DFT results

Calculations on Al2PSb in P-4m2 (at 1 GPa) with SCAN yield a calculated smallest direct gap of 0.943 eV. When unstrained Na3Sb (α, P63/mmc) is measured, the band gap is 1.1 eV. Calculations on hexagonal Na3Sb in P6_3/mmc (-1% isotropic strain within the (0001) plane) with PBE+D3(BJ) yield a calculated smallest direct gap of 0.502 eV. In the lab, unstrained K2PdBr4 (P4/mmm) shows an optical gap of 1.82 eV (single crystal, 8 K, optical absorption). Calculations on K2PdBr4 in P4/mmm (+3% uniaxial strain along [001], other dimensions held) with PBEsol0 yield a calculated smallest direct gap of 3.249 eV. When GaP0.5As0.5 (alloy, F-43m) is measured, the smallest direct gap is 2.04 eV (polycrystal, 1e+17 carriers per cm³, 300 K, electroreflectance). With HSE06 hybrid DFT, we obtain for chalcopyrite GaP0.5As0.5 a calculated smallest direct gap of 2.130 eV. With DFT (PBE), we obtain for TiSi2C3 in I-4m2 (-0.5% isotropic strain within the (001) plane) a calculated smallest direct gap of 0.839 eV. Calculations on LaYO3 in P3m1 (at a pressure of 1.5 GPa) with GW (G0W0 from PBE) yield a calculated smallest direct gap of 6.280 eV. Measurements on CaSe (Fm-3m) find a smallest direct gap of 4.9 eV (NaCl structure, 2 K, at X). Calculations on rock-salt CaSe in Fm-3m with GW (G0W0 from LDA) yield a calculated smallest direct gap of 4.391 eV. Calculations on Zn2SSe in P-4m2 with DFT-LDA yield a calculated smallest direct gap of 1.426 eV. As measured, Si (crystalline silicon, Fd-3m) at ambient pressure has a smallest direct gap of 3.35 eV (E0' transition). With HSE06 hybrid DFT, we obtain for Si (at a pressure of 4.5 GPa) a calculated smallest direct gap of 3.340 eV. Calculations on ordered In0.5Al0.5P0.5As0.5 in Pmm2 with HSE06@PBE yield a calculated smallest direct gap of 1.828 eV. With LAK, we obtain for MgAl2O4 spinel (ε_[001] = -3%, uniaxial) a calculated smallest direct gap of 6.456 eV. Calculations on NaScS2 in R-3m with HSE06 hybrid DFT yield a calculated smallest direct gap of 3.712 eV.